Calculated properties

At the DFT-PBEsol level, W₂Mo₃ [C2/m] (-0.75% uniaxial strain along [100]) shows a density of states within about 0.2 eV of the Fermi level of 0.544 states/eV per atom, an energy relative to the unstrained cell of 1.160 meV/atom and a uniaxial stress, positive in tension of -3.038 GPa. According to DFT-PBE, AlBNP [P3m1] (-2% biaxial strain in the (0001) plane) has a lowest optical phonon at the zone centre (negative if imaginary) of 186.0 cm⁻¹, a mean electronic relative permittivity of 7.393 and a long-wavelength refractive index (mean over directions) of 2.719. At the WC level, CoPt2NiSi4 [Pm] (-3% uniaxial strain along [001]) shows a density of states within about 0.2 eV of the Fermi level of 0.259 states/eV per atom. According to LAK, Ta₂NbP₃ [P3m1] has a density of states within about 0.4 eV of the Fermi level of 0.583 states/eV per atom. At the DFT-PBE level, Li₂HOI [Pnma] (+3.6% shear strain between [100] and [010]) shows an energy relative to the unstrained cell of 0.454 meV/atom and a shear stress of 0.202 GPa. At the DFT-PBE level, TiSi₂C₃ [I4̄m2] (+1% biaxial strain in the (001) plane) (remark: without LO-TO splitting) shows a top optical phonon of 795 cm-1. At the DFT-PBEsol level, Sc₃AlN₄ [P4/mmm] (-1.2% uniaxial strain along [110]) (remark: without LO-TO splitting) shows a top optical phonon of 737 cm-1. At the DFT-PBEsol level, Fe₂Ru₂Ni [I4mm] shows a density of states within about 0.2 eV of the Fermi level of 1.263 states/eV per atom, a spin polarisation near the Fermi level of -18.32 % and a largest spin moment on one atom of 2.528 μB. At the DFT-PBEsol level, marcasite-type OsSb₂ (+1% uniaxial strain along [100]) (remark: without LO-TO splitting) shows a top optical phonon of 233 cm-1. According to PBE+U, SrMn₄O₉ [Pmmn] has a lattice constant a of 3.775 Å, a lattice constant b of 14.02 Å and a lattice constant c of 6.163 Å. According to PW91, Na₂MgMn₃O₈ [R3̄m] has a net moment of 0.6 μB/atom. According to MACE-MPA-0 (machine-learned potential), YSc₂Al₂P₅ [R3m] has an elastic constant C44 of 44.71 GPa, a Poisson's ratio (Hill average) of 0.277, a longitudinal speed of sound in a polycrystal of 6.766 km/s, a transverse speed of sound in a polycrystal of 3.759 km/s and an elastic Debye temperature of 472.1 K. At the DFT-PBE level, Co9Ni3Zn2P7 [P-6] shows a net moment of 0.0 μB/atom. At the optB88-vdW level, InGa₃Te₄ [P3m1] shows a calculated smallest direct gap of 0.361 eV. According to DFT-PBEsol, alpha-Ga2O3 [R-3c] (-1% biaxial strain in the (0001) plane) has a volume of 10 Å³/atom. When unstrained Ga2O3 (C2/m) is measured, the volume is 10.44 Å³/atom (273 K, diffraction). At the PET-OMat-S (machine-learned potential) level, GaB₃PSb₂As [Pm] (remark: without LO-TO splitting) shows a top optical phonon of 619 cm-1. According to DFT-HSE06, Mo₂S₂SeTe [P3m1] has a calculated smallest direct gap of 1.668 eV. At the DFT-PBEsol level, Si₂GeN₄ [P2₁/m] (+2.4% biaxial strain in the (100) plane, other dimensions held) shows a mean distance to the nearest neighbour of 1.773 Å, a shortest distance from Si to its first shell of neighbours of 1.748 Å and a longest distance from Si to its first shell of neighbours of 1.788 Å. According to r2SCAN+D3(BJ), AlSb (on the lattice of GaSb) has a bulk modulus of 64 GPa. In the lab, unstrained AlSb (zincblende, F-43m) shows a bulk modulus of 58.2 GPa. According to DFT-PBE, CaMnSi [P4/nmm] (+0.75% uniaxial strain along [001]) has a net moment of 0.7 μB/atom. According to DFT-r2SCAN, Nb2RuFe [P4/mmm] has a net moment of 0.4 μB/atom. According to DFT-PBE, InAlGe [P63/mmc] (remark: doubtful: it relaxed to a cell whose proportions differ from the given one's by over 8%) has an energy of formation of 0.2 eV/atom. At the DFT-r2SCAN level, Ta [Im3̄m] shows a volume of 18 Å³/atom. As measured, Ta (Im-3m) has a volume of 18.01 Å³/atom (diffraction). At the DFT-PBEsol level, Rb₂InGaSe₄ [I4̄2m] shows an elastic constant C13 of 8.84 GPa, an elastic constant C33 of 77.01 GPa, an elastic constant C44 of 10.45 GPa, a Poisson's ratio (Hill average) of 0.261, a longitudinal speed of sound in a polycrystal of 2.890 km/s and a transverse speed of sound in a polycrystal of 1.643 km/s.